First-principles data

When 3C-SiC ([111] axis strained uniaxially by +1.5%) is calculated with GGA-PBEsol, the length of lattice vector a is 4.374 Å, the density ρ is 3.183 g/cc, the mean nearest-neighbour (NN) spacing is 1.890 Å, the minimum distance from Si to its nearest neighbors is 1.890 Å, the longest Si bond length in the first coordination shell is 1.907 Å and the average transverse strain is -0.137 %. When unstrained SiC (3C, F-43m) is measured, a = 4.36 Å (300 K). When unstrained SiC (β, zincblende, F-43m) is measured, the density is 3.217 g/cm³ (x-ray).
When NiAs-type ScTe is calculated with GGA-PBEsol, the length of lattice vector a is 4.044 Å, the unit-cell parameter c is 6.936 Å, the density ρ is 5.835 g/cc and the mean nearest-neighbour (NN) spacing is 2.908 Å. When it is measured, a = 4.12, c = 6.748 Å (NiAs type) and the density is 5.65 g/cm³ (hexagonal, 298 K).
When wurtzite GeC (P63mc) (at 4.5 GPa) is calculated with GGA-PBEsol, the length of lattice vector a is 3.204 Å, the unit-cell parameter c is 5.272 Å, the density ρ is 5.996 g/cc, the mean nearest-neighbour (NN) spacing is 1.965 Å, the minimum distance from C to its nearest neighbors is 1.965 Å and the longest C bond length in the first coordination shell is 1.975 Å.
We ran GGA-PBEsol on CdSnF6 (R-3, rhombohedral) and found that its length of lattice vector a is 5.371 Å, its unit-cell parameter c is 14.75 Å, its density ρ is 4.666 g/cc and its mean nearest-neighbour (NN) spacing is 2.013 Å. Experimentally, it has a = 5.37, c = 14.47 Å (diffraction).
When Ti2AlN (P63/mmc) is calculated with GGA-PBEsol, the length of lattice vector a is 2.965 Å, the unit-cell parameter c is 13.53 Å, the density ρ is 4.409 g/cc, the mean nearest-neighbour (NN) spacing is 2.250 Å, the minimum distance from Ti to its nearest neighbors is 2.062 Å and the longest Ti bond length in the first coordination shell is 2.062 Å. Measurements on it find a = 2.991 Å (hexagonal H phase) and a density of 4.3 g/cm³.
We ran GGA-PBEsol on merenskyite (PdTe2) (under 3 GPa) and found that its length of lattice vector a is 4.004 Å, its unit-cell parameter c is 4.964 Å, its density ρ is 8.713 g/cc, its mean nearest-neighbour (NN) spacing is 2.679 Å, its minimum distance from Pd to its nearest neighbors is 2.679 Å and its longest Pd bond length in the first coordination shell is 2.679 Å. As measured, PdTe2 (CdI2 type, P-3m1) at ambient pressure has a = 4.037, c = 5.132 Å (300 K, powder XRD refinement) and a density of 8.29 g/cm³ (polycrystal).
We ran r2SCAN meta-GGA on Zr2Ir (I4/mcm, tetragonal) and found that its length of lattice vector a is 6.504 Å, its unit-cell parameter c is 5.779 Å, its density ρ is 10.18 g/cc and its mean nearest-neighbour (NN) spacing is 2.805 Å. When Zr2Ir (I4/mcm) is measured, a = 6.51 Å (polycrystal, powder X-ray diffraction).
We ran GGA-PBEsol on Nb2C (P-3m1, trigonal) (under 12 GPa) and found that its length of lattice vector a is 3.063 Å, its unit-cell parameter c is 4.868 Å, its density ρ is 8.306 g/cc, its mean nearest-neighbour (NN) spacing is 2.155 Å, its minimum distance from Nb to its nearest neighbors is 2.155 Å and its longest Nb bond length in the first coordination shell is 2.155 Å. In experiments on Nb2C (Mo2C type, P-3m1) at ambient pressure, the density is 7.85 g/cm³ (x-ray). In experiments on Nb2C (Mo2C type, pseudohexagonal, P-3m1) at ambient pressure, a = 3.128, c = 4.974 Å.
When ThCr2Si2-type LaCo2Si2 is calculated with GGA-PBEsol, the length of lattice vector a is 3.929 Å, the unit-cell parameter c is 10.08 Å, the density ρ is 6.677 g/cc and the mean nearest-neighbour (NN) spacing is 2.436 Å. When LaCo2Si2 (I4/mmm) is measured, a = 4.018, c = 10.08 Å (diffraction).
We ran GGA-PBEsol on HfCo2Si2 (I4/mmm, tetragonal) and found that its length of lattice vector a is 3.689 Å, its unit-cell parameter c is 9.523 Å, its density ρ is 9.034 g/cc, its mean nearest-neighbour (NN) spacing is 2.342 Å and its average nearest-neighbor distance around Hf (CN = 16) is 2.932 Å.
When ceria (CeO2) (Fm-3m, cubic) is calculated with GGA-PBEsol, the length of lattice vector a is 5.398 Å, the density ρ is 7.269 g/cc, the mean nearest-neighbour (NN) spacing is 2.337 Å, the minimum distance from O to its nearest neighbors is 2.337 Å and the longest O bond length in the first coordination shell is 2.337 Å. Experiment gives CeO2 (Fm-3m) a = 5.41 Å (fluorite, X-ray diffraction) and a density of 7.3 g/cm³ (cubic).
When Ta (Im-3m, cubic) is calculated with GGA-PBEsol, the length of lattice vector a is 3.281 Å, the density ρ is 17.01 g/cc, the mean nearest-neighbour (NN) spacing is 2.842 Å, the minimum distance from Ta to its nearest neighbors is 2.842 Å and the longest Ta bond length in the first coordination shell is 2.842 Å. Experiment gives it a = 3.31 Å (bcc) and a density of 16.6 g/cm³ (bulk).
When TaNbN2 (Pmm2) is calculated with r2SCAN meta-GGA, the length of lattice vector a is 2.880 Å, the cell parameter along the b axis is 2.945 Å, the unit-cell parameter c is 5.101 Å, the density ρ is 11.58 g/cc and the mean nearest-neighbour (NN) spacing is 2.217 Å.
When Cu (Fm-3m) (at 8 GPa) is calculated with GGA-PBEsol, the length of lattice vector a is 3.513 Å, the density ρ is 9.740 g/cc, the mean nearest-neighbour (NN) spacing is 2.484 Å, the minimum distance from Cu to its nearest neighbors is 2.484 Å, the longest Cu bond length in the first coordination shell is 2.484 Å and the volumetric change is -4.174 %. Experimentally, Cu (fcc, Fm-3m) at ambient pressure has a = 3.615 Å and a density of 8.9 g/cm³ (298 K).
When Cu2Al3 (P-3m1) is calculated with GGA-PBEsol, the length of lattice vector a is 4.098 Å, the unit-cell parameter c is 4.984 Å, the density ρ is 4.766 g/cc, the mean nearest-neighbour (NN) spacing is 2.456 Å, the minimum distance from Al to its nearest neighbors is 2.446 Å and the longest Al bond length in the first coordination shell is 2.943 Å. As measured, it has a = 4.106, c = 5.094 Å (τ3).
When bcc Rb (biaxial ε∥ = +2.4%, (111) plane) is calculated with GGA-PBEsol, the length of lattice vector a is 5.634 Å, the density ρ is 1.589 g/cc, the mean nearest-neighbour (NN) spacing is 4.752 Å, the minimum distance from Rb to its nearest neighbors is 4.752 Å, the longest Rb bond length in the first coordination shell is 4.921 Å and the εzz (z normal to the (111) plane) is -1.543 %. As measured, unstrained Rb (bcc, Im-3m) has a = 5.585 Å (0 K). As measured, unstrained Rb (cubic, Im-3m) has a density of 1.53 g/cm³.
We ran GGA-PBEsol on wurtzite GaN (P6_3mc, hexagonal) and found that its length of lattice vector a is 3.183 Å, its unit-cell parameter c is 5.186 Å, its density ρ is 6.113 g/cc, its mean nearest-neighbour (NN) spacing is 1.946 Å, its minimum distance from Ga to its nearest neighbors is 1.946 Å and its longest Ga bond length in the first coordination shell is 1.953 Å. When it is measured, a = 3.189, c = 5.186 Å (wurtzite, quoted experimental value) and the density is 6.15 g/cm³ (298 K).
When zinc blende ZnSe (F-43m, cubic) is calculated with GGA-PBEsol, the length of lattice vector a is 5.641 Å, the density ρ is 5.341 g/cc, the mean nearest-neighbour (NN) spacing is 2.443 Å and the average nearest-neighbor distance around Se (CN = 4) is 2.443 Å. In experiments on it, a = 5.671 Å (cubic) and the density is 5.27 g/cm³ (Irtran 4).
We ran GGA-PBEsol on alpha-Hf and found that its length of lattice vector a is 3.160 Å, its unit-cell parameter c is 5.001 Å, its density ρ is 13.71 g/cc and its mean nearest-neighbour (NN) spacing is 3.095 Å. When it is measured, a = 3.2, c = 5.06 Å (hexagonal) and the density is 13.31 g/cm³ (hexagonal, 298 K).
We ran GGA-PBEsol on SrMg2Sb2 (C2/m, monoclinic) and found that its length of lattice vector a is 8.136 Å, its cell parameter along the b axis is 4.706 Å, its unit-cell parameter c is 7.757 Å, its density ρ is 4.246 g/cc, its mean nearest-neighbour (NN) spacing is 2.961 Å and its average nearest-neighbor distance around Sr (CN = 6) is 3.354 Å. Experiment gives SrMg2Sb2 (Al2CaSi2 type, P-3m1) a density of 4.2 g/cm³ (X-ray density).
We ran GGA-PBEsol on fluorite-type LaH2 (Fm-3m) and found that its length of lattice vector a is 5.595 Å, its density ρ is 5.344 g/cc, its mean nearest-neighbour (NN) spacing is 2.423 Å, its minimum distance from H to its nearest neighbors is 2.423 Å and its longest H bond length in the first coordination shell is 2.423 Å. In experiments on it, a = 5.663 Å (cubic, 0 K) and the density is 5.14 g/cm³ (fcc).
We ran rev-vdW-DF2 on BN (Fmm2, orthorhombic) (biaxial ε∥ = -3%, (010) plane) and found that its length of lattice vector a is 2.438 Å, its cell parameter along the b axis is 6.556 Å, its unit-cell parameter c is 4.216 Å, its density ρ is 2.446 g/cc, its mean nearest-neighbour (NN) spacing is 1.406 Å and its minimum distance from B to its nearest neighbors is 1.406 Å. Experiment gives unstrained BN (c-BN, F-43m) a density of 3.487 g/cm³ (298 K).
When rock-salt ZrC (Fm-3m) (at 16 GPa) is calculated with GGA-PBEsol, the length of lattice vector a is 4.579 Å, the density ρ is 7.142 g/cc, the mean nearest-neighbour (NN) spacing is 2.289 Å, the minimum distance from C to its nearest neighbors is 2.289 Å, the longest C bond length in the first coordination shell is 2.289 Å and the volumetric change is -5.837 %. When ZrC (Fm-3m) at ambient pressure is measured, a = 4.694 Å. When ZrC (NaCl type, Fm-3m) at ambient pressure is measured, the density is 6.63 g/cm³ (theoretical density).
We ran r2SCAN meta-GGA on SnSi3 (P3m1) (+2% biaxial strain in the (0001) plane) and found that its length of lattice vector a is 4.106 Å, its unit-cell parameter c is 6.648 Å, its density ρ is 3.472 g/cc, its mean nearest-neighbour (NN) spacing is 2.442 Å, its minimum distance from Si to its nearest neighbors is 2.369 Å and its longest Si bond length in the first coordination shell is 2.614 Å.